Rb4Ta3SbO12 [R3m] was studied in hybrid DFT (HSE06), where its volume per atom equals 13.1 Å^3/atom. SnO(SO4) [C2/c] was studied in r2SCAN+rVV10, where its formation enthalpy equals -1.57 eV/atom. K2Se [Pnma] was studied in DFT (r2SCAN), where its formation enthalpy equals -1.28 eV/atom. In experiments on K2Se (Fm-3m), the formation enthalpy is -394 kJ/mol (298 K, thermochemical tables). Ba2OI2 [No. 72] was studied in DD-r2SCANH with spin-orbit coupling, where its theoretical band-gap energy equals 4.84 eV. Within DFT-PBEsol, Mg2PtCd [Fm-3m] (wavelength: 633, thickness: 10) is found to have an average 400–700 nm optical absorption per particle volume for a small spherical nanoparticle in water of 16.8 μm² per μm³, an average 700–1350 nm optical absorption per particle volume for a small spherical nanoparticle in water of 3.9 μm² per μm³ and an average interband ε_2 from 800 to 2500 nm of 20.3. Within DFT (r2SCAN), Ni2BaGe [No. 62] is found to have a volume per atom of 18.9 Å^3/atom. Within hybrid DFT (HSE06), RbGeBr3 [Pna21] is found to have a theoretical band-gap energy of 2.83 eV. As measured, RbGeBr3 (perovskite) has a band gap of 2.74 eV. MoNbNaO6 [No. 146] was studied in r2SCAN with independent particles and HSE06's gap, where absorption reaches 1 per μm (remark: by direct transitions alone, 0.13 eV above the indirect gap), where its photon energy at which the absorption coefficient reaches 1 μm⁻¹ equals 3.77 eV. AlCoTh [No. 12] was studied in DFT (r2SCAN), where its net magnetization equals 0.00 μB/atom. PSCl [No. 9] was studied in rev-vdW-DF2, where its theoretical band-gap energy equals 2.62 eV. Within DFT (r2SCAN), Ni2KTe2 [No. 139] (remark: the magnetic order is undecided) is found to have a net magnetization of 0.00 μB/atom. rocksalt scandium antimonide [No. 225] was studied in DFT-PBEsol, where its ratio of the resistivity along the least conductive direction to that along the most conductive equals 1.00, its intrinsic (phonon-limited) resistivity along the easy transport direction at 300 K equals 15.21 μΩ-cm and its ρ(300 K) for 8 nm × 8 nm wire equals 47.0 μΩ-cm.